Computed values

Compound & Symmetry & Case & Functional & Remark & Result & measured \\
\hline
HfTiN2 & Pmmn & - & DFT-r2SCAN & - & formation energy -1.97 eV/atom & - \\
HfTa$_{2}$C$_{3}$ (hafnium tantalum carbide) & P$\bar{3}$m1 & - & DFT-PBEsol & - & bulk modulus 318 GPa & - \\
tetragonal HfO$_{6}$RuSr$_{2}$(1 0 0) surface & I4/m & 5.7 Å slab & DFT-PBE & - & magnetic moment 0.20 μB/atom & - \\
Zr$_{4}$CrN$_{5}$ (zirconium chromium nitride) & Immm & - & DFT-PBEsol & - & density of states within about 0.4 eV of the Fermi level 0.340 states/eV per atom; spin polarisation near the Fermi level 0.73 %; largest spin moment on one atom 2.201 μB & - \\
NaCu2 & Fd-3m & - & DFT-PBEsol & - & density of states within about 0.4 eV of the Fermi level 0.282 states/eV per atom & - \\
LaY intermetallic & P3m1 & (11$\bar{2}$0)-oriented surface, 7.4 Å film & DFT-r2SCAN & - & work function 2.79 eV & - \\
Y$_{2}$Sc$_{2}$InN$_{5}$ (yttrium scandium indium nitride) & I4/mmm & - & DFT-PBE & - & volume 13.2 Å³/atom & - \\
NaSbSeTe & R3m & (11$\bar{2}$0)-oriented surface, 6.3 Å film & DFT-PBEsol & - & mean distance to the nearest neighbour 2.765 Å; distance between the film's outermost nuclei 4.419 Å; shortest distance between two atoms 2.499 Å & - \\
Ga$_{5}$P$_{3}$As$_{2}$ & R3m & - & DFT-PBEsol & - & hole mass (harmonic mean over directions) 0.166 m_e; shear modulus (Hill average) 49.13 GPa; Young's modulus (Hill average) 122.0 GPa; elastic constant C11 152.9 GPa; elastic constant C12 46.42 GPa & - \\
WMoS4 & Pmma & sheet, 1 layer & HSE06@PBE & - & theoretical band gap 2.35 eV & WMoS4 (alloy, P63/mmc): optical gap 1.87 eV (1 layer, reflectance contrast at room temperature) \\
ScCuS$_{2}$ (scandium copper sulfide) & P3m1 & (11$\bar{2}$0)-oriented surface, 3.8 Å film & DFT-PBE & - & theoretical smallest direct gap 1.684 eV & bulk ScCuS2 (P3m1): smallest direct gap 2.3 eV (optical absorption) \\
NiCuAl$_{2}$ intermetallic & P4/mmm & - & PET-OMat-S (machine-learned potential) & - & bulk modulus 137 GPa & - \\
Sn8Sb4BrCl3 & R-3m & - & MACE-MPA-0 (machine-learned potential) & - & shear modulus (Hill average) 8.84 GPa; Young's modulus (Hill average) 24.24 GPa; elastic constant C11 48.04 GPa; elastic constant C12 27.46 GPa; elastic constant C13 24.92 GPa; elastic constant C33 36.38 GPa & - \\
Ca & - & (110) slab, about 14 Å thick, with Sr for the outermost Ca & DFT-PBE & - & density of states within about 0.2 eV of the Fermi level 1.429 states/eV per atom & - \\
BN & P$\bar{6}$m2 & ultrathin sheet, 3 layers & rSCAN & - & ionization potential 6.08 eV & - \\
Zn3S2Se & P3m1 & (11-20) surface, 7.7 Å film & DFT-PBEsol & - & surface energy 0.46 J/m2 & - \\
ThCr2Si2-type BaRu$_{2}$As$_{2}$ & - & (101)-oriented surface, 11.8 Å film & DFT-r2SCAN & doubtful: it includes the strain energy of another functional's geometry & surface energy 1.32 J/m2 & - \\
HfTi$_{7}$Si$_{8}$ (hafnium titanium silicide) & Pm & niobium dopant on a titanium site (Nb$_{\mathrm{Ti}}$) (site 7 of 7), 1 in 14 & r2SCAN+D3(BJ) & - & density of states within about 0.4 eV of the Fermi level 0.363 states/eV per atom & - \\
epsilon-Cu$_{3}$Sb & - & (100)-oriented surface, 6.4 Å film & DFT-r2SCAN & - & density of states within about 0.2 eV of the Fermi level 0.237 states/eV per atom & - \\
Ga$_{3}$AlSb$_{4}$ (gallium aluminum antimonide) & Pmm2 & tin dopant on an antimony site (Sn$_{\mathrm{Sb}}$) (next to 2 Al and 2 Ga), 1 in 16 & DFT-r2SCAN & - & lattice constant a 4.346 Å; lattice constant b 8.697 Å; lattice constant c 6.140 Å; mean distance from the doped site to its 4 nearest neighbours 2.627 Å; change in volume per atom -0.024 % & - \\
PdNiGeSi & Pmn2$_{1}$ & (100)-oriented surface, 5.2 Å film & DFT-r2SCAN & - & density of states within about 0.2 eV of the Fermi level 0.404 states/eV per atom & - \\
orthorhombic BaCl$_{2}$ & Pnma & (001)-oriented surface, 9.4 Å film & PET-OMat-S (machine-learned potential) & - & surface energy 0.19 J/m2 & - \\
marcasite FeS$_{2}$ & - & neutral iron-on-sulfur antisite (Fe$_{\mathrm{S}}$), under +2% of biaxial strain in the (001) plane, 24-atom cell & DFT-PBE & - & net spin moment of the cell 2.001 μB; largest spin moment on one atom 2.152 μB & - \\
TaW intermetallic & Cmmm & (010)-oriented surface, 11.4 Å film & DFT-PBEsol & - & density of states within about 0.2 eV of the Fermi level 0.777 states/eV per atom & - \\